Simulation summary

[B3LYP] α-CF4 (space group C2/c): calculated energy band gap = 11.9 eV
[DFT (PBEsol)] BaSrNH (space group P63mc): median of the energy distribution of optical transitions = 4.022 eV
[hybrid DFT (HSE06)] Ta3MoW2C3 (space group P3m1, trigonal): heat of formation = -0.4 eV atom⁻¹
[DFT (LDA)] RhCu2Al4 (space group Cmmm), +1% biaxial strain in the (001) plane: average DOS within approximately ±0.2 eV of the Fermi level = 0.240 states/eV per atom
[DFT (PBEsol)] RhPdIn2 (space group Fm-3m, cubic) (remark: without LO-TO splitting): highest phonon wavenumber at q = 0 (without LO–TO splitting) = 161 cm-1
[DFT (PBEsol)] Pd4Co4Si3Ge (space group I4mm): volume = 13 A^3/atom
[hybrid DFT (HSE06)] Co3Rh2PtNi2 (space group Cm, monoclinic): calculated energy band gap = 0.0 eV
[GW (G₀W₀@r2SCAN)] ilmenite-type zinc metastannate, pressurized to 10 GPa: calculated energy band gap = 3.9 eV [expt.: ZnSnO3 (R-3) at ambient pressure: band gap = 3.7 eV (powder, optical absorption)]
[PET-MAD-S 1.6 (machine-learned potential)] PtAuAg10 (space group Cm, monoclinic), -0.8% axial strain in the [010] direction: strain energy Es = 0.409 meV per atom, uniaxial stress (tension positive) = -0.948 GPa
[DFT (r2SCAN)] CdAc2O4 (space group I4/mmm, tetragonal): hole eff. mass (directional harmonic avg.) = 0.595 m₀
[hybrid DFT (HSE06)] Fe5Co2Sn (space group I4/mmm, tetragonal): heat of formation = -0.2 eV atom⁻¹
[PBEsol+SOC] yttrium hexaboride (YB6) (space group Pm-3m, cubic): average DOS within approximately ±0.2 eV of the Fermi level = 0.122 states/eV per atom
[BEEF-vdW] HfSnTe4 (space group Cmc21, orthorhombic) (remark: doubtful: it includes the strain energy of another functional's geometry): heat of formation = -0.5 eV atom⁻¹
[hybrid DFT (HSE06)] PbMnWO6 (space group P312, trigonal), two-up, two-down spin sequence: calculated energy band gap = 2.1 eV
[MACE-MPA-0 (machine-learned potential)] MnNi2Al5 (space group I4/mmm) (remark: without LO-TO splitting): highest phonon wavenumber at q = 0 (without LO–TO splitting) = 348 cm-1
[DFT (PBEsol)] Na4HgP2 (space group R-3m, rhombohedral): volume = 26 A^3/atom [expt.: volume = 26.32 Å³/atom (diffraction)]
[DFT (r2SCAN)] Zn4Pb3Se3Te4 (space group R3m, rhombohedral), cell parameters taken from Zn4Hg3Se3Te4: nearest-neighbor distance averaged over all atoms = 2.632 Å, Pb-site bond length averaged over the 4 nearest neighbours = 2.954 Å
[N12] C10H8N3O6V (space group C2, monoclinic) (remark: doubtful: it includes the strain energy of another functional's geometry): heat of formation = -0.6 eV atom⁻¹
[DFT (PBEsol)] Hf2Nb2Ge3 (space group R-3m, rhombohedral): average DOS within approximately ±0.2 eV of the Fermi level = 0.371 states/eV per atom
[DFT (PBEsol)] AgCuZnSnSe4 (space group C2, monoclinic), C2 site ordering: energy difference ΔE with respect to the I-4 ordered configuration = -1.756 meV per atom
[DFT (r2SCAN)] CdHfSi2O7 (space group C2, monoclinic): hole eff. mass (directional harmonic avg.) = 2.121 m₀, median of the energy distribution of optical transitions = 11.38 eV
[SevenNet-l3i5 (machine-learned potential)] scandium(III) sulfide (Sc2S3) (space group Fddd, orthorhombic), +2.4% (001) biaxial strain, out-of-plane dimension fixed: strain energy Es = 9.198 meV per atom, mean in-plane stress (negative in compression) = 2.703 GPa
[LAK] TiMoCo6 (space group P-6m2, hexagonal), pressurized to 4 GPa: average DOS within approximately ±0.2 eV of the Fermi level = 0.709 states/eV per atom
[hybrid DFT (HSE06)] MoPt5 (space group P-62m, hexagonal) (remark: doubtful: it includes the strain energy of another functional's geometry): heat of formation = -0.2 eV atom⁻¹